Simulation summary

SrYSn4 [I-4m2] by r2SCAN+SOC => E_f -0.4 eV per atom
D022 MoNi3 [I4/mmm] by OFR2 => E_f -0.1 eV per atom
Cu2VTe4 [P-42m] by rVV10 => E_f -0.1 eV per atom
IrAl6Si2 [P-62m] by MACE-MPA-0 (machine-learned potential) => E_f -0.2 eV per atom
IST (In3SbTe2) [I4/mmm] by MACE-MPA-0 (machine-learned potential) => E_f -0.2 eV per atom
Sr3CaNi4C4 [I-42m] by r2SCAN => E_f 0.0 eV per atom
MgZn6Se6Te [R3m] by PET-OMat-S+D3(BJ) (machine-learned potential) => E_f -0.7 eV per atom
Ti3Mo2Co [P4/mmm] by PBEsol => E_f -0.2 eV per atom
ZnHg5Se4Te2 [P3m1] by PET-OMAD-S (machine-learned potential) => E_f -0.2 eV per atom
ZnSnSb2 [I-42d] by optB88-vdW (remark: doubtful: it includes the strain energy of another functional's geometry) => E_f 0.0 eV per atom
Ti2Co3Al [Cmmm] by r2SCAN => E_f -0.5 eV per atom
HfTaRh2 [P-1] by optB88-vdW (remark: doubtful: it includes the strain energy of another functional's geometry) => E_f -0.6 eV per atom
K2SrZn2S4 [C2/m] by LDA (remark: doubtful: it includes the strain energy of another functional's geometry) => E_f -1.3 eV per atom
α-titanium(III) oxide by r2SCAN+D3(BJ)-ATM => E_f -3.2 eV per atom [measured: formation enthalpy -3.153 eV/atom (298 K, Kubaschewski thermochemical tables)]
La2Ta3NbIr4 [C222] by OFR2 => E_f -0.6 eV per atom
LuSc3B8 [P6/mmm] by PBEsol => E_f -0.9 eV per atom